Calculated properties

According to HSE06 with independent particles, at long wavelengths, ThOS (thorium oxysulfide) [No. 129] (wavelength: 193) has a static refractive index (HSE06, independent-particle approximation) of 2.46 and a static-limit birefringence Δn(0) at the HSE06 independent-particle level of 0.070.
At the HSE06 with independent particles, at long wavelengths level, PdO2 (palladium dioxide) [No. 60] (wavelength: 248) shows a static refractive index (HSE06, independent-particle approximation) of 2.96 and a static-limit birefringence Δn(0) at the HSE06 independent-particle level of 0.365.
At the HSE06 with independent particles, at long wavelengths level, CsCl2F [No. 62] (wavelength: 193) shows a static refractive index (HSE06, independent-particle approximation) of 1.72 and a static-limit birefringence Δn(0) at the HSE06 independent-particle level of 0.398.
According to HSE06 with independent particles, at long wavelengths, BeS2 [No. 205] (wavelength: 589) has a static refractive index (HSE06, independent-particle approximation) of 2.74 and a static-limit birefringence Δn(0) at the HSE06 independent-particle level of 0.000.
As measured, Mg3N2 (Ia-3) has a refractive index of 2.3 (film, at 886 nm, spectroscopic ellipsometry). At the HSE06 with independent particles, at long wavelengths level, Mg3N2 (magnesium nitride) [No. 206] (wavelength: 589) shows a static refractive index (HSE06, independent-particle approximation) of 2.10 and a static-limit birefringence Δn(0) at the HSE06 independent-particle level of 0.000.
At the HSE06 with independent particles, at long wavelengths level, ScGaO3 [No. 185] (wavelength: 589) shows a static refractive index (HSE06, independent-particle approximation) of 1.91 and a static-limit birefringence Δn(0) at the HSE06 independent-particle level of 0.019.
According to HSE06 with independent particles, at long wavelengths, BaPdF6 (barium hexafluoropalladate) [No. 166] (wavelength: 193) has a static refractive index (HSE06, independent-particle approximation) of 1.71 and a static-limit birefringence Δn(0) at the HSE06 independent-particle level of 0.055.
At the HSE06 with independent particles, at long wavelengths level, FeF4 (iron tetrafluoride) [No. 109] (wavelength: 193) shows a static refractive index (HSE06, independent-particle approximation) of 1.72 and a static-limit birefringence Δn(0) at the HSE06 independent-particle level of 0.111.
According to HSE06 with independent particles, at long wavelengths, cubic double perovskite strontium aluminum niobate (wavelength: 193) has a static refractive index (HSE06, independent-particle approximation) of 2.00 and a static-limit birefringence Δn(0) at the HSE06 independent-particle level of 0.000.